Simulation summary

Crystal  Symmetry  System  Theory  Remark  Result  measured
1T-NiLi2O2  -  (0001)-oriented surface, 4.9 Å thin film  HSE12s  -  electron affinity χ 0.92 eV  -
HfAg2Cl6  -  neutral missing chlorine atom in a sheet, 36-atom supercell  r²SCAN+D3(BJ)  -  total magnetization of the cell 1 μ_B; maximum spin magnetic moment on a single atom 0.147 μ_B  -
YSr2S3  P-3m1  -  SevenNet-0 (machine-learned potential)  -  atomic volume 25.3 Å^3/atom  -
Al2NiPd6  -  (001) thin film, approximately 12 Å in thickness, {110}-oriented in the parent tetragonal frame, indium in place of the outermost aluminum  DFT (PBEsol)  -  electronic density of states near the Fermi level (within about 0.2 eV) 0.648 states/eV per atom  -
Hf4Ru3Ir  I4/mmm  -  DFT-LDA  -  electronic density of states near the Fermi level (within about 0.2 eV) 0.581 states/eV per atom  -
AlIn4N5  I-4m2  (100)-oriented surface, 5.1 Å thin film  r2SCAN meta-GGA  doubtful: the cells may differ in a second way, such as a distortion that only some of them made, so their differences needn't come from the stated change  surface energy 1.72 J/m^2  -
α-SnF2  C2/c  germanium substitutional on tin (3-fold site), 12.5% Ge substitution  RS-DDH  -  theoretical largest gap near EF 5.307 eV; theoretical energy gap between occupied and unoccupied states 5.307 eV  -
MoUC2  Pnma  -  r2SCAN meta-GGA  -  lattice parameter along the a axis 5.626 Å; b 3.217 Å; cell length c 11.04 Å; crystal density 11.90 g/cm3; average nearest-neighbour interatomic distance 2.205 Å; minimum nearest-neighbour distance 2.144 Å  a = 5.623, b = 3.248, c = 10.993 Å (orthorhombic MoUC2 type, Pnma setting, powder XRD, on the paper's own axes)
Ba3Na3AsSb2  P-62m  (10-10)-oriented surface, 14.4 Å thin film  DFT (PBEsol)  -  ionization potential 2.86 eV  -
Ni5CoCr2  I4/mmm  -  PET-OMat-S (machine-learned potential)  -  atomic volume 11.0 Å^3/atom  -
Mo5W2Nb5  C2/m  neutral missing molybdenum atom (next to 2 Mo and 6 Nb), relative to the pure elements, supercell of 36 atoms  HSE06 hybrid DFT  doubtful: it includes the strain energy of another functional's geometry  formation energy 3.93 eV  -
Al2Tl4Ca3  C2/m  -  DFT (PBEsol)  -  atomic volume 25.5 Å^3/atom  -
AuAgS2  C2/m  (010)-oriented surface, 3.6 Å thin film  HSE06 hybrid DFT  -  electronic density of states near the Fermi level (within about 0.2 eV) 0.574 states/eV per atom  -
InCuSiTe4  I-4  zinc substitutional on copper, sublattice concentration 1/5  MACE-MPA-0 (machine-learned potential)  -  energy of substitution -0.45 eV  -
Mg3Ag2Ga9  Immm  -  HSE06 hybrid DFT  -  electronic density of states near the Fermi level (within about 0.4 eV) 0.247 states/eV per atom  -
Ti8C4NO3  R-3m  -  DFT (PBEsol)  -  compression modulus 254 GPa  -
Sc5Si2Bi  Fmmm  zinc substitutional on silicon, sublattice concentration 1/8  r²SCAN+SOC  -  energy of substitution 1.11 eV  -
Ti3Co2Au3  P-62m  (10-10) surface, 11.8 Å film  HSE06 hybrid DFT  -  electronic density of states near the Fermi level (within about 0.2 eV) 0.553 states/eV per atom  -
SnInTi4C2  P-6m2  -  OFR2  -  electronic density of states near the Fermi level (within about 0.4 eV) 0.430 states/eV per atom  -
AgIr3Sc4  R-3m  (11-20)-oriented surface, 11.4 Å thin film  DFT (PBEsol)  -  work function 3.95 eV  -
MoV2Nb8  C2/m  (100)-oriented surface, 22.6 Å thin film  r2SCAN meta-GGA  -  theoretical band-gap energy 0.00 eV  -
AlB2P2As  C2  (100) surface, 10.3 Å film  HSE06 hybrid DFT  -  average nearest-neighbour interatomic distance 2.044 Å; slab thickness between the outermost nuclei 8.814 Å; minimum nearest-neighbour distance 1.913 Å  -
NiPdGe  P4/nmm  manganese substitutional on nickel, sublattice concentration 1/8  r2SCAN meta-GGA  -  lattice parameter along the a axis 3.622 Å; cell length c 6.257 Å; mean dopant-site bond length (CN = 8) 2.504 Å; lattice volume change on a per-atom basis 1.357 %  -
Zn2Pd2SrBa  P-3m1  magnesium substitutional on zinc, sublattice concentration 1/8  BEEF-vdW  -  electronic density of states near the Fermi level (within about 0.4 eV) 0.420 states/eV per atom  -